formula & symmetry & system & method & result & measured \\
\hline
Zr$_2$TiSiO$_8$ & Cmm2 & Hf$_\text{Zr}$ (site 1 of 2), 1 in every 8 substituted & HSE06 hybrid DFT & a 6.487 angstrom; length of lattice vector b 6.544 angstrom; cell length c 6.094 angstrom; average nearest-neighbor distance at the 6-coordinate dopant site 2.069 angstrom; relative variation of the volume per atom -0.088 % & - \\
tantalum chromium carbide (Ta$_3$CrC$_4$) & P4/mmm & - & DFT (PBEsol) & a 3.108 angstrom; cell length c 8.693 angstrom & - \\
HfZrCTe & P$\bar{3}$m1 & - & r2SCAN meta-GGA & a 3.541 angstrom; cell length c 13.18 angstrom & - \\
L10 MnPd & - & Pb$_\text{Mn}$, 1 in every 16 substituted & r2SCAN meta-GGA & a 2.895 angstrom; cell length c 3.614 angstrom; average nearest-neighbor distance at the 12-coordinate dopant site 2.849 angstrom; relative variation of the volume per atom 1.792 % & - \\
TiSe2 & R-3m & - & r²SCAN+D3(BJ) & a 3.533 angstrom; cell length c 18.72 angstrom; D$_{calc}$ 5.066 g/cm^3; ⟨d$_{NN}$⟩ 2.546 angstrom; mean interlayer distance 6.240 angstrom & TiSe2 (hexagonal, P-3m1): density 5.26 g/cm³ \\
calcium indium germanide (CaInGe) & P6$_3$/mmc & Ti$_\text{Ca}$ (next to 6 Ge), 1 in every 12 substituted & r2SCAN meta-GGA & a 4.408 angstrom; cell length c 17.88 angstrom; average nearest-neighbor distance at the 6-coordinate dopant site 2.854 angstrom; relative variation of the volume per atom -0.976 % & - \\
cesium platinum oxide (Cs$_3$PtO$_4$) & I4/mmm & F$_\text{O}$, 1 in every 16 substituted & r2SCAN meta-GGA & a 6.816 angstrom; cell length c 7.840 angstrom; avg. dopant–NN distance 2.153 angstrom; relative variation of the volume per atom 0.622 % & - \\
Sr$_2$FeO$_3$Br & P4/nmm & - & r²SCAN+D3(BJ) & a 3.941 angstrom; cell length c 15.11 angstrom; D$_{calc}$ 5.080 g/cm^3; ⟨d$_{NN}$⟩ 2.269 angstrom; mean interlayer distance 15.11 angstrom & a = 3.931, c = 15.152 Å (diffraction) \\
intermetallic Fe$_4$CoNi$_3$ & I4/mmm & - & DFT (PBEsol) & a 4.965 angstrom; cell length c 6.982 angstrom & - \\
Ca4N2ClI & R-3m & As substituting for N, 1 in 8 & r2SCAN meta-GGA & a 3.808 angstrom; cell length c 41.65 angstrom; average nearest-neighbor distance at the 6-coordinate dopant site 2.715 angstrom; relative variation of the volume per atom 4.613 % & - \\
barium hafnium tantalum oxide (Ba$_2$HfTaO$_6$) & Fm$\bar{3}$m & Cs$_\text{Ba}$, 1 in every 8 substituted & r2SCAN meta-GGA & a 8.272 angstrom; average nearest-neighbor distance at the 12-coordinate dopant site 2.999 angstrom; relative variation of the volume per atom 0.187 % & - \\
Pt5SnSb & P4/mmm & Cd substituting for Sb, 1 in 4 & r2SCAN meta-GGA & a 4.029 angstrom; cell length c 7.568 angstrom; average nearest-neighbor distance at the 8-coordinate dopant site 2.722 angstrom; relative variation of the volume per atom -0.228 % & - \\